DFT results

With DFT (r2SCAN), we obtain for rhombohedral BiInRb<sub>2</sub>I<sub>6</sub> (space group R-3, #148) a density ρ of 4.288 g/cm3, an average nearest-neighbor distance of 3.249 Å, a lattice constant a of 8.931 Å, a lattice constant c of 21.12 Å and an average distance from the Rb site to its 9 nearest neighbors of 4.183 Å.
Calculations on Ca<sub>3</sub>Ag<sub>2</sub>Al (space group P4/mmm) with DFT (r2SCAN) yield a density ρ of 3.977 g/cm3, an average nearest-neighbor distance of 3.188 Å, a lattice constant a of 3.630 Å, a lattice constant c of 11.50 Å and an average distance from the Al site to its 8 nearest neighbors of 3.239 Å.
With DFT (r2SCAN), we obtain for Co3Pt (space group Pm-3m) a density ρ of 12.66 g/cm3, an average nearest-neighbor distance of 2.583 Å, a lattice constant a of 3.653 Å and an average distance from the Co site to its 12 nearest neighbors of 2.583 Å. As measured, Co3Pt (Pm-3m) has a = 3.664 Å.
Calculations on RhVO<sub>4</sub> (space group I4<sub>1</sub>md) with DFT (r2SCAN) yield a density ρ of 5.956 g/cm3, an average nearest-neighbor distance of 1.851 Å, a lattice constant a of 6.483 Å, a lattice constant c of 5.781 Å and an average distance from the V site to its 6 nearest neighbors of 1.897 Å.
Calculations on Ni7Au (space group Fm-3m) with DFT (r2SCAN) yield a density ρ of 10.94 g/cm3, an average nearest-neighbor distance of 2.536 Å, a lattice constant a of 7.173 Å and an average distance from the Au site to its 12 nearest neighbors of 2.536 Å.
Calculations on La<sub>2</sub>PtPb<sub>3</sub> (space group Imm2) with DFT (r2SCAN) yield a density ρ of 9.984 g/cm3, an average nearest-neighbor distance of 2.982 Å, a lattice constant a of 3.906 Å, a length of lattice vector b of 4.575 Å, a lattice constant c of 20.38 Å and an average distance from the Pb site to its 3 nearest neighbors of 3.037 Å.
With r²SCAN+D3(BJ), we obtain for Zr<sub>2</sub>SnPtTe<sub>8</sub> (space group P3m1) a density ρ of 7.048 g/cm3, an average nearest-neighbor distance of 2.860 Å, a lattice constant a of 4.038 Å, a lattice constant c of 25.30 Å and an average distance from the Te site to its 3 nearest neighbors of 2.862 Å.
Calculations on NiInGe (space group F-43m) with DFT (r2SCAN) yield a density ρ of 7.843 g/cm3, an average nearest-neighbor distance of 2.567 Å, a lattice constant a of 5.929 Å and an average distance from the In site to its 4 nearest neighbors of 2.567 Å.
Calculations on MgScZnNi (space group F-43m) with DFT (r2SCAN) yield a density ρ of 5.011 g/cm3, an average nearest-neighbor distance of 2.750 Å, a lattice constant a of 6.352 Å and an average distance from the Zn site to its 8 nearest neighbors of 2.750 Å.
With r²SCAN+rVV10, we obtain for TiWSe<sub>2</sub>Te<sub>2</sub> (space group P-6m2) a density ρ of 7.503 g/cm3, an average nearest-neighbor distance of 2.652 Å, a lattice constant a of 3.469 Å, a lattice constant c of 13.69 Å and an average distance from the Ti site to its 6 nearest neighbors of 2.734 Å.
With DFT (r2SCAN), we obtain for Cd2Zn4Se4STe (space group P1) a density ρ of 5.323 g/cm3, an average nearest-neighbor distance of 2.458 Å, a lattice constant a of 6.758 Å, a length of lattice vector b of 7.148 Å, a lattice constant c of 7.164 Å and an average distance from the Cd site to its 4 nearest neighbors of 2.641 Å.
Calculations on Ta<sub>3</sub>Ir<sub>6</sub>Cu<sub>2</sub>Au (space group Immm) with DFT (r2SCAN) yield a density ρ of 18.83 g/cm3, an average nearest-neighbor distance of 2.677 Å, a lattice constant a of 4.027 Å, a length of lattice vector b of 7.328 Å, a lattice constant c of 12.07 Å and an average bond length from Cu to its 12 closest atoms of 2.745 Å.
With DFT (r2SCAN), we obtain for WN (space group P63/mmc) a density ρ of 16.35 g/cm3, an average nearest-neighbor distance of 2.183 Å, a lattice constant a of 2.833 Å, a lattice constant c of 5.784 Å and a min. NN distance for W of 2.183 Å. As measured, WN (phase not stated) has a density of 15940 kg/m³, or 15.94 g/cm³.
Calculations on YGaAl<sub>3</sub>N<sub>5</sub> (space group Imm2) with DFT (r2SCAN) yield a density ρ of 4.304 g/cm3, an average nearest-neighbor distance of 1.950 Å, a lattice constant a of 3.229 Å, a length of lattice vector b of 3.229 Å, a lattice constant c of 22.91 Å and an average distance from the Y site to its 4 nearest neighbors of 2.205 Å.
With r²SCAN+D3(BJ), we obtain for Cu<sub>3</sub>AuF<sub>8</sub> (space group C2/m) (remark: not the ground state) a density ρ of 6.029 g/cm3, an average nearest-neighbor distance of 1.910 Å, a lattice constant a of 11.06 Å, a length of lattice vector b of 5.310 Å, a lattice constant c of 5.825 Å and a conventional-cell β of 119.7 degrees.
Calculations on BaMgNa2V2O8 (space group P-3) with hybrid DFT (HSE06) yield a density ρ of 3.880 g/cm3, an average nearest-neighbor distance of 1.892 Å, a lattice constant a of 5.524 Å, a lattice constant c of 7.085 Å and an average distance from the Na site to its 4 nearest neighbors of 2.402 Å.
With DFT (r2SCAN), we obtain for HgRh<sub>2</sub>NiC (space group P4/mmm) a density ρ of 12.23 g/cm3, an average nearest-neighbor distance of 2.157 Å, a lattice constant a of 4.087 Å, a lattice constant c of 3.879 Å and an average distance from the Hg site to its 12 nearest neighbors of 2.842 Å.
Calculations on ZrIrCoAl (space group F-43m) (-1.2% biaxial strain in the (001) plane) with DFT (r2SCAN) yield a density ρ of 10.27 g/cm3, an average nearest-neighbor distance of 2.687 Å, a smallest first-neighbour distance of iridium of 2.687 Å, a longest Ir–neighbour distance in the first coordination sphere of 2.687 Å and a lattice strain Δd/d<sub>0</sub> of the (001) planes of 1.293 %.
With r²SCAN+D3(BJ), we obtain for ZrSeS (space group Cm) a density ρ of 4.554 g/cm3, an average nearest-neighbor distance of 2.603 Å, a lattice constant a of 25.20 Å, a length of lattice vector b of 3.732 Å, a lattice constant c of 6.451 Å and a conventional-cell β of 103.5 degrees.
Calculations on In<sub>3</sub>AlSb<sub>2</sub>Te<sub>6</sub> (space group C2/m) with DFT-PBEsol yield a density ρ of 6.447 g/cm3, an average nearest-neighbor distance of 2.977 Å, a lattice constant a of 7.502 Å, a length of lattice vector b of 13.04 Å, a lattice constant c of 7.698 Å and a conventional-cell β of 109.2 degrees.
Calculations on ordered W<sub>0.75</sub>Mo<sub>0.25</sub>Ta<sub>2</sub> (space group Immm) with DFT (r2SCAN) yield a density ρ of 16.89 g/cm3, an average nearest-neighbor distance of 2.793 Å, a lattice constant a of 4.598 Å, a length of lattice vector b of 6.511 Å, a lattice constant c of 13.76 Å and an average bond length from Mo to its 8 closest atoms of 2.784 Å.
Calculations on MgCd<sub>3</sub>HgS<sub>5</sub> (space group R3m) with DFT (r2SCAN) yield a density ρ of 4.804 g/cm3, an average nearest-neighbor distance of 2.518 Å, a lattice constant a of 4.135 Å, a lattice constant c of 50.59 Å and an average distance from the S site to its 4 nearest neighbors of 2.532 Å.
Calculations on InB<sub>3</sub>N<sub>4</sub> (space group P-4m2) with DFT (r2SCAN) yield a density ρ of 5.429 g/cm3, an average nearest-neighbor distance of 1.665 Å, a lattice constant a of 2.726 Å, a lattice constant c of 8.364 Å and an average distance from the In site to its 4 nearest neighbors of 2.097 Å.
With r²SCAN+rVV10, we obtain for ZrSnS2Se2 (space group Pm) a density ρ of 4.818 g/cm3, an average nearest-neighbor distance of 2.586 Å, a lattice constant a of 6.085 Å, a length of lattice vector b of 3.726 Å, a lattice constant c of 6.569 Å and a conventional-cell β of 91.19 degrees.